DFT results

cubic CaYAgZn (F-43m) was studied in r²SCAN+rVV10, where its DOS within ~0.2 eV of EF equals 0.668 states/eV per atom, its direction-averaged ωp equals 4.920 eV and its orientation-averaged ρλ product equals 12.56 10⁻¹⁶ Ω m². tetragonal W2Co (I4/mcm) was studied in N12, where its cell volume per atom equals 13.9 Å³/atom. orthorhombic TiZrW2N4 (Amm2) was studied in SG4, where its calculated band gap Eg equals 0.00 eV. tetragonal LaTaN2Te (P4mm) was studied in SCAN+rVV10, where its cell volume per atom equals 20.5 Å³/atom. Ag5Al (P4/mmm) was studied in DFT-r2SCAN, where its lattice parameter a equals 2.913 Å, its unit cell dimension c equals 11.96 Å, its mass density equals 9.267 g/cm³, its average distance from each atom to its closest neighbor equals 2.834 Å, its shortest Ag nearest-neighbour distance equals 2.772 Å and its maximum distance from Ag to its first-shell neighbors equals 2.933 Å. triclinic MgCdSn2P2As2 (P1) (+1.5% [100] uniaxial strain) was studied in PET-OMat-S (machine-learned potential), where its lowest zone-centre optic mode frequency (negative when imaginary) equals 58.18 cm^-1. orthorhombic InGa2P3 (Cmc21) (biaxially strained by +1.2% in the (100) plane) was studied in PET-MAD-S 1.6 (machine-learned potential), where its cell volume per atom equals 22.3 Å³/atom. Sr2SnPbSi (Pm) (+2.4% biaxial strain in the (010) plane, other dimensions held) was studied in WC, where its DOS within ~0.2 eV of EF equals 0.487 states/eV per atom. Ta3W2Ru (P3m1) was studied in PET-MAD-S 1.6 (machine-learned potential), where its lowest zone-centre optic mode frequency (negative when imaginary) equals 113.5 cm^-1. Within DFT-HSE06, cubic Cd6Si2N (Fm-3m) (same cell size and shape as Mg6Si2N) is found to have a calculated band gap Eg of 0.00 eV. tetragonal Y3Au2Ga (P4/mmm) was studied in BLYP, where its cell volume per atom equals 24.4 Å³/atom. Within r²SCAN50+SOC, tetragonal BaAg2Br8 (I422) (-1% [110] uniaxial strain) (remark: doubtful: it relaxed to a cell whose proportions differ from the given one's by over 8%) is found to have a cell volume per atom of 33.7 Å³/atom. Within DFT-HSE06, orthorhombic Sr2SnS4 (Ama2) is found to have a lattice parameter a of 10.04 Å, a b of 10.48 Å, a unit cell dimension c of 7.292 Å, a mass density of 3.655 g/cm³, an average distance from each atom to its closest neighbor of 2.543 Å and an average distance from Sr to its 7 nearest neighbors of 3.149 Å. When it is measured, a = 9.977, b = 10.311, c = 7.243 Å (powder X-ray diffraction, on the paper's own axes). When Sr2SnS4 (orthorhombic) is measured, the density is 3.76 g/cm³ (X-ray density). Within DFT-r2SCAN, gamma′-Ni4N is found to have a cell volume per atom of 10.1 Å³/atom. Within DFT-PBEsol, HfZrMoN3 (P-6m2) is found to have a calculated band gap Eg of 0.00 eV. Within TM, A15 Mo3Al is found to have a DOS within ~0.2 eV of EF of 0.457 states/eV per atom. Within optB86b-vdW, hexagonal CsAcSe2 (P63/mmc) is found to have a calculated smallest direct gap of 2.495 eV. tetragonal Cd5SeTe4 (I-4m2) was studied in DFT-r2SCAN, where its cell volume per atom equals 33.9 Å³/atom. Within DFT-r2SCAN, tetragonal TiWCu (P4/nmm) (biaxially strained by +1.2% in the (110) plane) is found to have a bulk resistivity at room temperature of 14.8 micro-ohm cm. Within DFT-r2SCAN, tetragonal Al5P2As3 (I-4m2) (under biaxial strain of +2% in the (110) plane, other dimensions fixed) is found to have a lowest zone-centre optic mode frequency (negative when imaginary) of 82.12 cm^-1, an ε∞ (isotropic average) of 7.973 and a n_avg (long-wavelength limit, mean over directions) of 2.824. monoclinic PdCoSi2 (P21) was studied in DFT-PBEsol, where its cell volume per atom equals 12.2 Å³/atom. Within r²SCAN+D3(BJ)-ATM, Be2Zn2SeS3 (Cm) is found to have a calculated band gap Eg of 3.36 eV. Within r²SCAN+SOC, tetragonal Nb3Mo2Rh (P4/mmm) is found to have a calculated band gap Eg of 0.00 eV. Within optB88-vdW, hexagonal RuB (P-6m2) is found to have an in-plane ρλ product of 8.059 10⁻¹⁶ Ω m² and a c-axis resistivity scaling figure of merit (ρ0λ) of 25.22 10⁻¹⁶ Ω m².